How well do first-principles methods describe half-Heusler ZrCoBi?

Debye temperature. Calculations give 312.7 K with PET-OMAD-S (machine-learned potential), 323 K with r2SCAN, 321 K with PBEsol and 317.9 K with MACE-MPA-0 (machine-learned potential). In the lab it is 314 K (polycrystal, 295 K, from elastic constants, ultrasonic speeds of sound).

Mean speed of sound. Calculations give 2.93 km/s with r2SCAN. Experiment gives 2.8 km/s (polycrystal) and 2.849 km/s (polycrystal, 295 K, ultrasonic speeds of sound).

Lattice constant a. Calculations give 6.14 Å with PBEsol, 6.223 Å with PBE and 6.184 Å with r2SCAN. In the lab it is 6.174 Å (polycrystal, X-ray diffraction).

Transverse speed of sound. Calculations give 2.53 km/s with PET-OMAD-S (machine-learned potential), 2.591 km/s with MACE-MPA-0 (machine-learned potential), 2.634 km/s with r2SCAN and 2.595 km/s with PBEsol. Measurements give 2.558 km/s (polycrystal, 295 K, ultrasonic speeds of sound).

Poisson's ratio. Calculations give 0.27 with r2SCAN, 0.272 with PET-OMAD-S (machine-learned potential), 0.306 with MACE-MPA-0 (machine-learned potential) and 0.278 with PBEsol. Experiment gives 0.278 (polycrystal, 295 K, ultrasonic speeds of sound).

Longitudinal speed of sound. Calculations give 4.519 km/s with PET-OMAD-S (machine-learned potential), 4.687 km/s with PBEsol, 4.71 km/s with r2SCAN and 4.903 km/s with MACE-MPA-0 (machine-learned potential). In the lab it is 4.613 km/s (polycrystal, 295 K, ultrasonic speeds of sound).